Calculated properties

Compound  Space group  Case  measured  Method  Remark  Result
InGaAs2  Cm, no. 8  +2.4% uniaxial strain parallel to [100]  -  MACE-MPA-0 (machine-learned potential)  -  volume 27.0 Å³ per atom
SnPbGe2  P-4m2, no. 115  -0.75% uniaxial strain parallel to [100]  -  LDA  doubtful  density of states within about 0.2 eV of the Fermi level 0.064 states/eV per atom
Sc3AlO6  R3, no. 146  -  -  PBEsol  -  calculated smallest direct gap 4.502 eV
zinc-blende boron phosphide  -  +3% uniaxial strain parallel to [111]  unstrained BP (F-43m): volume 11.77 Å³/atom (diffraction)  PET-OMat-S (machine-learned potential)  -  volume 12.0 Å³ per atom
tantalum disulfide  Pa-3, no. 205  -  -  LDA  -  density of states within about 0.4 eV of the Fermi level 0.812 states/eV per atom; energy relative to the trigonal prismatic (2H) structure 428.0 meV/atom
fcc titanium  -  -  Ti (P63/mmc): volume 17.66 Å³/atom (diffraction)  PBE  -  volume 17.3 Å³ per atom
WReSe4  P2_1/m, no. 11  -  -  PBE+D3(BJ)  -  mean distance from the W site to its 8 nearest neighbours 2.624 Å
ThCr2Si2-type Ba122  -  -0.8% uniaxial strain parallel to [001]  -  PBEsol  -  mean transverse strain 0.239 %
Cu2InGaO4  P-3m1, no. 164  -  -  LDA  -  formation energy -1.42 eV per atom
Li2CuSb  F-43m  -1% biaxial strain in the (001) plane  -  HSE06  -  calculated smallest direct gap 2.087 eV
CdHgTe2  P3m1, no. 156  -  -  PBEsol  -  lowest optical phonon at the zone centre (negative if imaginary) 21.23 cm⁻¹
vanadium(III) oxide  R-3m, no. 166  biaxially strained by +1.6% in the (0001) plane  unstrained V2O3 (R-3c): density 4.84 g/cm³  PBEsol  -  lattice constant a 6.120 Å; lattice constant c 8.383 Å; density 2.746 g/cm³; mean distance to the nearest neighbour 1.783 Å; shortest distance from V to its first shell of neighbours 1.783 Å; longest distance from V to its first shell of neighbours 1.783 Å
Ga3AlP4  Amm2, no. 38  at 6 GPa  -  rSCAN  doubtful  electron effective mass 0.45 electron masses
Sc2SeTe2  -  2D sheet  -  PBEsol  -  calculated smallest direct gap 1.042 eV
GeSiO4  Pc, no. 7  biaxially strained by +1.5% in the (001) plane  -  LDA  -  volume 14.9 Å³ per atom
Pb5S4Se  I-4m2  -  -  PBEsol  doubtful  electron effective mass 0.57 electron masses
monoclinic Cr3Te4  -  -  saturation moment per atom 0.986 μB (monoclinic)  HSE06  -  magnetic moment 1.43 μB per atom
TaWS2Se2  -  2D sheet, uniaxial ΔL/L0 = +1.6% along the in-plane direction orthogonal to a shortest lattice vector  -  PBE  -  density of states within about 0.2 eV of the Fermi level 0.462 states/eV per atom; energy relative to the unstrained cell 2.706 meV/atom; uniaxial stress, positive in tension 1.756 N/m
cuprite (copper(I) oxide)  -  biaxially strained by +1.6% in the (110) plane  unstrained Cu2O (Pn-3m): volume 12.97 Å³/atom (diffraction)  PET-MAD-S 1.6 (machine-learned potential)  -  volume 12.8 Å³ per atom
Pt3Pd2Ni3Si4  Pm, no. 6  +1.5% strain along [001], no Poisson relaxation  -  PBE  -  mean distance to the nearest neighbour 2.359 Å; shortest distance from Si to its first shell of neighbours 2.226 Å; longest distance from Si to its first shell of neighbours 2.812 Å
WRuIr2O8  Cmmm, no. 65  -  -  PET-OMat-S (machine-learned potential)  without LO-TO splitting  highest zone-center phonon 833 cm⁻¹
Sc2PbS4  Pnma, no. 62  +3% uniaxial strain parallel to [001]  -  PBE  -  calculated smallest direct gap 1.878 eV
hafnium trisulfide  P2_1/m, no. 11  biaxially strained by +3% in the (001) plane  -  PBE+D3(BJ)  -  volume 20.7 Å³ per atom
TiSi2O6  C2  -  -  RPBE  -  calculated band gap 4.11 eV